At the diffusion Monte Carlo on cohesion (with LDA's fixed nodes, against r2SCAN+rVV10) level, Be11CAs6 (R3) shows a DMC correction to the cohesive energy of -0.40 eV/atom.

At the r2SCANh level, lutetium orthoborate (P2_1) shows a mean atomic volume of 10.1 A^3/atom. In the lab, LuBO3 (R-3c) shows a volume of 11.31 Å³/atom (diffraction).

According to r2SCAN fit to orders, Monte Carlo, KCr5Se8 (C2/m) has a Curie temperature from energy mapping of 152 K.

At the r²SCAN level, Ra2AcSbO6 (R-3) shows a mean atomic volume of 17.3 A^3/atom.

According to HSE06, sodium beryllium borate fluoride (R32) has a calculated lowest direct bandgap of 8.38 eV.

According to an optimally tuned hybrid (PBE-based, with a spin-orbit correction), cadmium dibromide (P-3m1) has a calculated Eg^dir − Eg (optimally tuned hybrid) of 0.07 eV.

At the LDA against the same mixture level, K3Na2Lu7O13 (Pmn2_1) (compare: mixture) shows a LDA energy relative to the mixture of competing phases of 34 meV/atom.

According to r²SCAN, Li3MnH6 (P21/c) has a calculated VBM–CBM gap of 0.56 eV.

According to r2SCAN+rVV10, MgZrNiCd (F-43m) has a net magnetic moment μ of 0.00 μ_B/atom.

At the r²SCAN level, magnesium gallium oxide (R3m) shows a density of 5.28 g/cm^3, a signed distance to the hull of all other phases (positive above) of 27 meV/atom and a cohesive energy of the solid of 5.04 eV/atom. When MgGa2O4 (inverse spinel, Fd-3m) is measured, the density is 5.33 g/cm³.

According to HSE06, Ra2OSe (Pmmn) has a calculated lowest direct bandgap of 2.91 eV.

At the r²SCAN level, CuPtO2 (I4_122) shows a net magnetic moment μ of 0.00 μ_B/atom.

According to HSE06, Ca2Pt3O8 (R-3m) has a calculated lowest direct bandgap of 3.07 eV.

According to r2SCAN+rVV10, Ag2HgSnTe4 (I-4) has a formation energy from the elements of -0.14 eV/atom.

According to r2SCAN+rVV10, zirconium pentatelluride (Cmcm) has a formation energy from the elements of -0.57 eV/atom.

According to PBE, dirubidium hexafluoromanganate (Fm-3m) has a maximum on-site magnetic moment of 2.39 μ_B, a saturation magnetic polarisation Js of 0.00 T and a FM stabilisation energy against the most favourable competing order of 0.0 meV per magnetic atom.